With DFT (PBEsol), we obtain for CsInBiH (P3m1) (remark: without LO-TO splitting) a highest phonon wavenumber at q = 0 (without LO–TO splitting) of 1378 cm-1.

Calculations on YInO₃ (Pnma, no. 62) with MACE-MPA-0 (machine-learned potential) (remark: without LO-TO splitting) yield a highest phonon wavenumber at q = 0 (without LO–TO splitting) of 603 cm-1. Experimentally, YInO3 (P63cm) has a highest zone-centre phonon of 611 cm⁻¹ (powder, 295 K, Raman).

With MACE-MPA-0+D3(BJ) (machine-learned potential), we obtain for SnZrBr6 (C2/m) (remark: without LO-TO splitting) a highest phonon wavenumber at q = 0 (without LO–TO splitting) of 215 cm-1.

With MACE-MPA-0 (machine-learned potential), we obtain for V5W2Cr (I4/mmm) (remark: without LO-TO splitting) a highest phonon wavenumber at q = 0 (without LO–TO splitting) of 305 cm-1.